Calculated properties

In experiments on unstrained La2Cu2O5 (Pbam), the volume is 12.44 Å³/atom (10 K, diffraction).
Task: estimate the DFT-HSE06 result for La$_{2}$Cu$_{2}$O$_{5}$ (lanthanum copper oxide) (space group Pbam, No. 55) (biaxially strained by -0.8% in the (100) plane).
Answer: volume per atom 12.4 A^3/atom

Task: estimate the PET-OMAD-S (machine-learned potential) result for Cu4P3S4 (space group P-1).
Answer: volume per atom 17.7 A^3/atom

Q: What does DFT-HSE06 give for TiV$_{2}$CN$_{2}$ (space group I4/mmm, No. 139)?
A: The volume per atom is 8.9 A^3/atom.

Task: estimate the SevenNet-0 (machine-learned potential) result for Sc$_{2}$Ir$_{3}$PdSi$_{4}$ (scandium iridium palladium silicide) (space group P$\bar{4}$m2, No. 115).
Answer: volume per atom 16.2 A^3/atom

Q: What does OFR2 give for Ni$_{4}$TiSi$_{3}$ (nickel titanium silicide) (space group Cmm2, No. 35)?
A: The volume per atom is 11.6 A^3/atom.

When Nb (Im-3m) is measured, the volume is 18.07 Å³/atom (diffraction).
Q: What does DFT-HSE06 give for Nb (space group Im-3m)?
A: The volume per atom is 17.9 A^3/atom.

Q: What does HSE06+D3 give for NbSeSH (space group R3m) (-4.5% uniaxial strain along [11-20])?
A: The volume per atom is 15.2 A^3/atom.

Experiment gives CaTi2O4 (Cmcm) a volume of 10.87 Å³/atom (diffraction).
Task: estimate the DFT-r2SCAN result for CaTi2O4 (space group Cmcm).
Answer: volume per atom 10.8 A^3/atom

Task: estimate the DFT-PBEsol result for SnB2VO6 (space group R-3) (-2.4% uniaxial strain along [0001]).
Answer: volume per atom 10.6 A^3/atom

Task: estimate the DFT-r2SCAN result for CdHg$_{3}$Te$_{4}$ (cadmium mercury telluride) (space group I$\bar{4}$2m, No. 121) (biaxially strained by -1% in the (100) plane).
Answer: volume per atom 35.2 A^3/atom

Task: estimate the PET-OMat-S (machine-learned potential) result for CsRbHg2SbP (space group P-3m1).
Answer: volume per atom 36.9 A^3/atom

Task: estimate the PET-OMat-S (machine-learned potential) result for Cs$_{3}$RbOI$_{2}$ (space group Immm, No. 71) (biaxially strained by +1% in the (001) plane).
Answer: volume per atom 48.2 A^3/atom